crystal & space group & system & method & remark & result & measured \\
\hline
Cd3ZnS3Se & Amm2 & - & MACE-MPA-0+D3(BJ) (machine-learned potential) & without LO-TO splitting & highest zone-center phonon frequency 297 cm-1 & - \\
Al₄CuPtEu₂ & Amm2 & - & SevenNet-l3i5 (machine-learned potential) & without LO-TO splitting & highest zone-center phonon frequency 298 cm-1 & - \\
MgMnCu2N & P4/mmm & - & DFT-PBEsol & not the ground state & net magnetic moment 0.49 μB/atom & - \\
GaCoMo₄S₈ & F-43m & - & MACE-MPA-0 (machine-learned potential) & - & formation energy -0.67 eV/atom & - \\
VMgBr₆ & R-3 & - & DFT-r2SCAN & - & volume 26.4 Å³/atom & - \\
CaNbB4 & P6/mmm & - & DFT-PBEsol & - & theoretical band gap 0.00 eV & - \\
C₆H₁₅N₃O₇ & P2₁ & 2 GPa & BEEF-vdW & - & theoretical band gap 3.66 eV & - \\
CdLi₂STe & P3m1 & biaxial ε_∥ = +4.5%, (0001) plane & DFT-r2SCAN & doubtful: two programs disagree under PBEsol & hole mass (harmonic mean over directions) 0.568 m_e & - \\
MoV₂Se₆ & P-6m2 & ε_[11-20] = +2%, uniaxial & r2SCAN+rVV10 & - & net magnetic moment 0.22 μB/atom & - \\
Cs2Rb2NiPdSe4 & Pmm2 & - & r2SCAN+rVV10 & - & volume 29.7 Å³/atom & - \\
Ge₂SiN₄ & I-42d & +2% strain along [001], no Poisson relaxation & DFT-PBEsol & doubtful: two programs disagree under PBEsol & energy relative to the unstrained cell 3.972 meV/atom & - \\
Al₄Fe₃Ru & P4/mmm & - & PET-OMat-S (machine-learned potential) & - & shear modulus (Hill average) 74.94 GPa; Young's modulus (Hill average) 195.2 GPa; elastic constant C11 213.6 GPa; elastic constant C12 116.0 GPa; elastic constant C13 153.7 GPa; elastic constant C33 223.4 GPa & - \\
SnIr & R-3m & - & WC & doubtful: it includes the strain energy of another functional's geometry & energy relative to the Cmcm structure 301.1 meV/atom & - \\
Sn₄LiKCl₁₀ & I422 & 3 GPa & DFT-r2SCAN & - & change in volume -11.80 % & - \\
Ga₂TiZn & P4/mmm & - & DFT-PBEsol & - & formation energy -0.43 eV/atom & - \\
InCuMg₅ & P4/mmm & - & MACE-MPA-0 (machine-learned potential) & - & volume 21.5 Å³/atom & - \\
Ru₆TiGe₆ & P6/mmm & - & r2SCAN+rVV10 & - & density of states within about 0.4 eV of the Fermi level 0.671 states/eV per atom; spin polarisation near the Fermi level -21.20 %; largest spin moment on one atom 0.716 μB & - \\
Ga₆InP₃As₄ & R3m & biaxial ε_∥ = +2%, (0001) plane & DFT-HSE06 & - & theoretical smallest direct gap 1.287 eV & - \\
NiCu2 & C2/m & at 16 GPa & DFT-HSE06 & - & density of states within about 0.2 eV of the Fermi level 0.338 states/eV per atom & - \\
Cr₄SiN₃ & P6₃/mmc & fixed Cr₄AlN₃ cell & PBEsol+DMFT & - & largest lasting moment of a d shell in the paramagnet 2.855 μB; largest instantaneous moment of a d shell 3.105 μB & - \\
Cu₁₂AgNiGe₂ & Imm2 & biaxial ε_∥ = -2.4%, (001) plane & DFT-PBEsol & - & density of states within about 0.4 eV of the Fermi level 0.336 states/eV per atom; energy relative to the unstrained cell 11.15 meV/atom; mean in-plane stress, positive in tension -5.991 GPa & - \\
Al₃Ga₂InSb₆ & R3 & - & DFT-PBEsol & - & bulk modulus 51 GPa & - \\
Co₂MgCaSi₂ & P-3m1 & 3 GPa & DFT-r2SCAN & - & theoretical band gap 0.00 eV & - \\
C10H16N4O4 & P21/c & - & GW (G0W0 from PBEsol) & - & theoretical band gap 5.91 eV & - \\
Bi₃Se₄ & R-3m & biaxial ε_∥ = -2%, (0001) plane & DFT (LDA) & - & volume 27.3 Å³/atom & unstrained Bi3Se4 (R-3m): volume = 29.67 Å³/atom (diffraction) \\
Hf2V6SiGe3 & C2 & - & MACE-MPA-0 (machine-learned potential) & - & volume 15.4 Å³/atom & - \\
Co₂PtFe₂Mn & Cmmm & - & GAM & doubtful: it includes the strain energy of another functional's geometry & formation energy -0.14 eV/atom & - \\
fluorite-type SnO₂ & - & - & MACE-MPA-0 (machine-learned potential) & - & volume 11.0 Å³/atom & SnO2 (P42/mnm): volume = 11.91 Å³/atom (diffraction) \\
C₆H₁₁NSe₅ & P1 & 2 GPa & HSE06+D3 & - & lattice constant a 6.191 Å; lattice constant b 6.635 Å; lattice constant c 7.109 Å; density 3.077 g/cm³; mean distance to the nearest neighbour 1.266 Å; shortest distance from H to its first shell of neighbours 1.040 Å & - \\
ZnCuSrAs₂ & F222 & F222 configuration & DFT-r2SCAN & - & density 5.935 g/cm³; mean distance to the nearest neighbour 2.642 Å; lattice constant a 5.679 Å; lattice constant b 12.62 Å; lattice constant c 17.16 Å & - \\
ZnN₆ & C2 & biaxial ε_∥ = +0.8%, (010) plane & CHGNet 0.3.0 (machine-learned potential) & - & energy relative to the unstrained cell 0.125 meV/atom; mean in-plane stress, positive in tension 0.150 GPa & - \\
NbHf₃CN₂ & Imm2 & +1% strain along [001], no Poisson relaxation & DFT-PBEsol & - & density of states within about 0.2 eV of the Fermi level 0.428 states/eV per atom; energy relative to the unstrained cell 1.674 meV/atom; uniaxial stress, positive in tension 4.412 GPa & - \\